{"formula": "A15 Mo3Pt", "case": "substitutional Zn on the Mo site, on 1 of 24 sublattice sites", "xc": "HISS", "density of states within about 0.4 eV of the Fermi energy [states/eV per atom]": 0.656}
{"formula": "MgY6Ru5", "sg": "C2/m", "case": "substitutional Fe on the Ru site (site 3 of 3), on 1 of 10 sublattice sites", "xc": "HSE12s", "density of states within about 0.4 eV of the Fermi energy [states/eV per atom]": 0.437, "spin polarization near the Fermi level [%]": -2.03, "total magnetization of the cell [μ_B]": 3.163, "highest spin moment of any atom [μ_B]": 3.601}
{"formula": "In15GeN12As4", "sg": "Fmm2", "xc": "r²SCAN", "density of states within about 0.4 eV of the Fermi energy [states/eV per atom]": 0.077}
{"formula": "Y2AuCuSi2", "sg": "P-6m2", "case": "neutral vacancy on the Cu sublattice, 24 atoms/cell", "xc": "sX-LDA", "density of states within about 0.4 eV of the Fermi energy [states/eV per atom]": 0.323}
{"formula": "SrNi4In2", "sg": "I4/mcm", "case": "substitutional Al on the In site, on 1 of 8 sublattice sites", "xc": "rev-vdW-DF2", "density of states within about 0.4 eV of the Fermi energy [states/eV per atom]": 0.837}
{"formula": "zirconium monophosphide (ZrP)", "sg": "R3m", "case": "neutral Zr interstitial, 28 atoms/cell", "xc": "HSE", "density of states within about 0.4 eV of the Fermi energy [states/eV per atom]": 0.252}
{"formula": "Hf3W3C4Si2", "sg": "P3m1", "case": "substitutional Nb on the Hf site (site 2 of 3), 11.1% Nb doping", "xc": "MS2", "remark": "doubtful: the cells may differ in a second way, such as a distortion that only some of them made, so their differences needn't come from the stated change", "density of states within about 0.4 eV of the Fermi energy [states/eV per atom]": 0.373}
{"formula": "Hf3Si2", "sg": "P4/mbm", "xc": "r2SCAN-L", "density of states within about 0.4 eV of the Fermi energy [states/eV per atom]": 0.645}
{"formula": "InSn2Sb3", "sg": "I4/mmm", "case": "substitutional S on the Sb site (next to 1 In and 5 Sn), on 1 of 15 sublattice sites", "xc": "DFT-LDA", "remark": "doubtful", "density of states within about 0.4 eV of the Fermi energy [states/eV per atom]": 0.478}
{"formula": "PtTe", "sg": "R-3m", "case": "substitutional As on the Te site, on 1 of 14 sublattice sites", "xc": "r2SCAN+D3(BJ)", "density of states within about 0.4 eV of the Fermi energy [states/eV per atom]": 0.436}
{"formula": "Mn2IrPtSn2", "sg": "P-4m2", "measured": "MnPt0.5Ir0.5Sn (alloy, cubic half-Heusler, F-43m): ordered moment = 3.17 μB (for Mn, 2 K, powder neutron diffraction)", "xc": "WC", "density of states within about 0.4 eV of the Fermi energy [states/eV per atom]": 0.757, "spin polarization near the Fermi level [%]": -25.30, "highest spin moment of any atom [μ_B]": 3.664}
{"formula": "TiNb2As", "sg": "P1", "case": "neutral Ti vacancy, 32-atom cell", "xc": "r2SCAN+SOC", "density of states within about 0.4 eV of the Fermi energy [states/eV per atom]": 0.770}
{"formula": "MgRh2In", "sg": "Fm-3m", "case": "substitutional Ag on the Rh site, on 1 of 16 sublattice sites", "xc": "MGGAC", "density of states within about 0.4 eV of the Fermi energy [states/eV per atom]": 0.281}
{"formula": "PtPdCuSn", "sg": "I-4m2", "case": "substitutional Ga on the Pt site, on 1 of 8 sublattice sites", "xc": "r2SCAN+rVV10", "density of states within about 0.4 eV of the Fermi energy [states/eV per atom]": 0.378}
{"formula": "CuO", "sg": "P42/mmc", "case": "Sb substituting for Cu, 1 in 16", "xc": "optB88-vdW", "remark": "doubtful: the cells may be in different spin or electronic states, so their differences needn't come from the stated change", "density of states within about 0.4 eV of the Fermi energy [states/eV per atom]": 0.580}
{"formula": "Fe2SN3", "sg": "Pm", "xc": "r²SCAN", "remark": "doubtful: the cell isn't fully relaxed", "density of states within about 0.4 eV of the Fermi energy [states/eV per atom]": 0.574, "spin polarization near the Fermi level [%]": -51.72, "Hill shear modulus [GPa]": 127.6, "VRH-averaged elastic modulus E [GPa]": 310.9, "Γ-point frequency of the computational cell's topmost phonon branch [cm^-1]": 911.6, "highest spin moment of any atom [μ_B]": 1.145}